Calculated properties

Q: What does r²SCAN give for HgZnCu4Ge2S2Se6 (Cm, monoclinic)?
A: The atomic volume is 21.6 Å³/atom.

Task: estimate the r²SCAN+SOC result for W3VNb4 (Cmmm, orthorhombic).
Answer: atomic volume 16.5 Å³/atom

Q: What does HSE give for Cu2SiSe3 (Cmc2_1, orthorhombic)?
A: The atomic volume is 21.0 Å³/atom.

Q: What does r²SCAN give for FeMo3Ta2 (R-3m, rhombohedral) (remark: doubtful)?
A: The atomic volume is 16.2 Å³/atom.

Task: estimate the MACE-MPA-0 (machine-learned potential) result for MoZr2N3 (C2/m, monoclinic).
Answer: atomic volume 11.6 Å³/atom

Task: estimate the GGA-PBEsol result for MgHgZn2Te2Se2 (C2).
Answer: atomic volume 27.7 Å³/atom

Q: What does GGA-PBEsol give for Ca3PdCu (P21/m)?
A: The atomic volume is 25.0 Å³/atom.

Q: What does MACE-MPA-0 (machine-learned potential) give for Cd5STe2Se2 (C2/m, monoclinic)?
A: The atomic volume is 25.3 Å³/atom.

Q: What does PET-OMat-S (machine-learned potential) give for YZrN2 (P4/mmm)?
A: The atomic volume is 13.3 Å³/atom.

Task: estimate the PET-MAD-S 1.6 (machine-learned potential) result for La4YGa5 (P4/mmm) (remark: doubtful: it relaxed to a cell whose proportions differ from the given one's by over 8%).
Answer: atomic volume 25.8 Å³/atom

Q: What does r²SCAN give for HfTe4 (P4/mcc)?
A: The atomic volume is 32.4 Å³/atom.

Q: What does OFR2 give for TiNbAl6 (P4/mmm)?
A: The atomic volume is 15.4 Å³/atom.

Task: estimate the GGA-PBEsol result for L10 PtV.
Answer: atomic volume 13.8 Å³/atom
Experimentally, it has a volume of 14.08 Å³/atom (diffraction).

Task: estimate the SevenNet-l3i5 (machine-learned potential) result for RbBrF (Fmmm, orthorhombic).
Answer: atomic volume 28.6 Å³/atom

Q: What does HSE give for kesterite SnZnAgCuS4?
A: The atomic volume is 21.6 Å³/atom.

Q: What does r²SCAN give for ZnRu6V5 (Cmmm, orthorhombic)?
A: The atomic volume is 13.3 Å³/atom.